Within r²SCAN, MgAlHf2N4 (space group P4/mmm) is found to have a volume of 10.6 Å^3/atom. La5Si4 (space group P41212) was studied in r²SCAN, where its volume equals 28.4 Å^3/atom. In experiments on La5Si4 (P41212), the volume is 27.78 Å³/atom (diffraction). Within r²SCAN, Sc2Zr3N4 (space group P-3m1) is found to have a volume of 13.1 Å^3/atom. Within r²SCAN, NiAlCr4Te8 (space group F-43m) is found to have a volume of 25.8 Å^3/atom. LiPrMo2O8 (space group P2/c) was studied in r2SCANh, where its volume equals 12.8 Å^3/atom. NbV7S14 (space group P-3) was studied in r²SCAN, where its volume equals 18.1 Å^3/atom. Zr8Co7Bi8 (space group F-43m) was studied in BEEF-vdW, where its volume equals 21.1 Å^3/atom. Within r²SCAN, BaV2O6 (space group Pbcn) is found to have a volume of 14.9 Å^3/atom.